* α-CdSO₄: r2SCAN+rVV10 formation energy -1.58 eV atom⁻¹ [experimental value: formation enthalpy = -925.9 kJ/mol (298 K)]
* rhombohedral Ba₃V₂O₈ (R3̄m): PBE0 formation energy -3.01 eV atom⁻¹
* filled skutterudite EuRu₄Sb₁₂: PBE0 formation energy -0.47 eV atom⁻¹
* B1 HfC: PET-MAD (a learned potential that was trained on r2SCAN), at its own relaxed structure and not DFT's formation energy -1.07 eV atom⁻¹ [experimental value: formation enthalpy = -209.6 kJ/mol]
* orthorhombic ZrGeTe₄ (Cmc2₁): r2SCAN0 formation energy -0.67 eV atom⁻¹
* orthorhombic BaI₂ (Pnma): MACE-MPA-0 (a learned potential that was trained on PBE), at its own relaxed structure and not DFT's formation energy -1.80 eV atom⁻¹ [experimental value: formation enthalpy = -605.5 kJ/mol, or -2.092 eV/atom (298.15 K, solution calorimetry)]
* B11 ZrAg (P4/nmm): PET-OMATPES (a learned potential that was trained on r2SCAN), at its own relaxed structure and not DFT's formation energy -0.13 eV atom⁻¹
* HfAu3 (Pmmn): optB88-vdW formation energy -0.50 eV atom⁻¹
* chalcopyrite CuInS₂ (I4̄2d): vdW-DF3-opt2 formation energy -0.53 eV atom⁻¹ [experimental value: formation enthalpy = -222 kJ/mol (give or take 0.034, from 902 to 1,110 K, by Knudsen-cell mass spectrometry)]
* trigonal Ba₃Bi₂TeO₉ (P3̄c1): vdW-DF2 formation energy -2.14 eV atom⁻¹
* fluorite CeO₂: PBE0 formation energy -3.50 eV atom⁻¹ [experimental value: formation enthalpy = -1088.7 kJ/mol (cerianite, 298.15 K)]
* RuIn3 (P42/mnm): revTPSS formation energy -0.14 eV atom⁻¹
* skutterudite IrAs₃: SCAN formation energy -0.53 eV atom⁻¹
* CeB4 (P4/mbm): PBE formation energy -0.63 eV atom⁻¹
* åkermanite (Ca₂MgSi₂O₇): BLYP formation energy -3.10 eV atom⁻¹ [experimental value: formation enthalpy = -3863 kJ/mol (akermanite, 298 K)]
* tetragonal LuAg₂ (I4/mmm): r2SCAN+D4 formation energy -0.30 eV atom⁻¹